Computed values

crystal, space group, case, theory, remark, result, expt.
Ca2F3Cl, R3m, at 6 GPa, HSE06@PBE, -, calculated band gap 7.8 eV, -
ordered Sn0.25Si0.75O2, Cmmm, -, HSE06@PBE, -, calculated band gap 5.4 eV, -
BeS, Fm-3m, -, PBE, -, enthalpy of formation -0.5 eV atom⁻¹, "BeS (F-43m): formation enthalpy = -233 kJ/mol (298 K, thermochemical tables)"
ScBi2FeO6, R3, -0.75% uniaxial strain along [0001], PET-OMat-S (machine-learned potential), not the ground state; without LO-TO splitting, top zone-centre optical mode 634 1/cm, -
In3GaP3As, Pmm2, -2.4% biaxial strain in the (001) plane, PBEsol, -, lattice constant a 4.006 angstrom; b-axis length 8.042 angstrom; c 5.956 angstrom; crystal density 5.037 g/cm^3; mean nearest-neighbor separation 2.454 angstrom; shortest bond length from In to its first coordination sphere 2.522 angstrom, -
t-Se, -, +0.8% biaxial strain in the (10-10) plane, r2SCAN+D4, -, atomic volume 27 Å^3/atom, unstrained Se (P3121): volume = 27.26 Å³/atom (diffraction)
alpha-NaVO2, -, -, r²SCAN, not the ground state, maximum atom-resolved spin moment 1.845 μB, "NaVO2 (C2/m): ordered moment = 0.98 μB (powder, for V)"
HfZr2O6, P-3m1, -, LDA, doubtful: it includes the strain energy of another functional's geometry, enthalpy of formation -3.8 eV atom⁻¹, -
InF3, R-3c, -, AM05, -, frequency of the lowest Γ-point optical mode (negative values denote imaginary frequencies) 88.98 1/cm, -
Ba2Sr2Ni3F14, P-62m, -, PBE+U, -, lattice constant a 6.963 angstrom; c 7.370 angstrom, -
NbTaMo2, Fm-3m, -1% biaxial strain in the (001) plane, PBEsol, -, electronic DOS in a window of about ±0.2 eV centered on the Fermi energy 0.576 states/eV per atom; strain energy 4.972 meV/atom; mean in-plane stress (negative in compression) -4.574 GPa, -
HfSi5N8, F-43m, -, WC, -, atomic volume 9 Å^3/atom, -
In2GaAlO6, Cm, -1% biaxial strain in the (001) plane, PBEsol, -, strain energy 1.872 meV/atom; mean in-plane stress (negative in compression) -2.239 GPa, -
WTiGe2, Pmm2, -0.75% uniaxial strain along [001], r²SCAN, -, electronic DOS in a window of about ±0.2 eV centered on the Fermi energy 0.387 states/eV per atom; mean carrier speed at the Fermi energy 6.274 10⁵ m/s; strain energy 0.523 meV/atom; σ_uniaxial (tensile > 0) -1.271 GPa, -
NiCu, Pm-3m, -, PET-OMat-S (machine-learned potential), -, stiffness matrix element C11 174.3 GPa; stiffness matrix element C12 174.2 GPa; stiffness matrix element C44 128.3 GPa, -
Ge2C3, R-3m, at 1.5 GPa, r²SCAN, -, electronic DOS in a window of about ±0.2 eV centered on the Fermi energy 0.156 states/eV per atom, -
In2BAlN4, I-42m, -, mBJ, -, calculated band gap 1.7 eV, -
SrCu3Ru4O12, Im-3, -, LDA+U, -, electronic DOS in a window of about ±0.4 eV centered on the Fermi energy 0.785 states/eV per atom; spin polarisation in the vicinity of the Fermi level 15.76 %; maximum atom-resolved spin moment 0.322 μB, -
WMoSe3Te, -, "atomically thin sheet, -0.75% uniaxial strain along a shortest lattice vector", PBE, -, strain energy 0.609 meV/atom; uniaxial stress (tension positive) -0.791 N/m, -
NaBiSe2, Fd-3m, -, PBE, -, enthalpy of formation -0.7 eV atom⁻¹, -
Li2ScTaCo4, R-3m, -, MACE-MPA-0 (machine-learned potential), -, shear modulus (VRH average) 52.85 GPa; VRH-averaged elastic modulus E 140.0 GPa; stiffness matrix element C11 218.9 GPa; stiffness matrix element C12 98.23 GPa; stiffness matrix element C13 83.59 GPa; stiffness matrix element C33 229.6 GPa, -
Hf4Zr3N7, R-3m, +1% uniaxial strain along [0001], PBEsol, -, strain averaged over the two transverse directions -0.289 %, -
ordered AlSb0.5As0.5, R3m, "-2.4% biaxial strain in the (0001) plane, other dimensions held", PET-OMat-S (machine-learned potential), -, frequency of the lowest Γ-point optical mode (negative values denote imaginary frequencies) 53.90 1/cm, -
Ti, Im-3m, -, PBEsol, -, electronic DOS in a window of about ±0.2 eV centered on the Fermi energy 2.169 states/eV per atom; mean carrier speed at the Fermi energy 3.103 10⁵ m/s, -
ordered Mg0.5Zn0.5O, Pmn21, -1% uniaxial strain along [010], MACE-MPA-0 (machine-learned potential), without LO-TO splitting, top zone-centre optical mode 521 1/cm, -
GeTiO3, R-3, -3% biaxial strain in the (0001) plane, rev-vdW-DF2, doubtful, perpendicular strain ε_⊥ along the (0001) normal 2.575 %, -
rock-salt TaC, Fm-3m, -, PBE, -, electronic DOS in a window of about ±0.2 eV centered on the Fermi energy 0.314 states/eV per atom; mean carrier speed at the Fermi energy 9.615 10⁵ m/s, -
Cd4SSeTe2, Pm, -, MACE-MPA-0 (machine-learned potential), -, bulk modulus B 38 GPa, -
Bi2O2BrI, P4mm, -, PBE+D3(BJ), -, electron band mass 0.38 m_0, -
cubic V4GeS8, -, -, PW91, -, electronic DOS in a window of about ±0.4 eV centered on the Fermi energy 0.470 states/eV per atom; spin polarisation in the vicinity of the Fermi level -22.76 %; maximum atom-resolved spin moment 0.911 μB, "ordered moment = 0.5 μB (for V, neutron diffraction)"
TlBi, Pm-3m, -, PBEsol, -, electronic DOS in a window of about ±0.2 eV centered on the Fermi energy 0.554 states/eV per atom; mean carrier speed at the Fermi energy 11.50 10⁵ m/s, -
39R-SiC, -, "+2.25% uniaxial strain along [0001], other dimensions held", GFN1-xTB (tight binding), -, reciprocal of the direction-averaged inverse hole effective mass 1.066 m_0, unstrained SiC (phase not stated): hole mass = 1 m_e (mean value)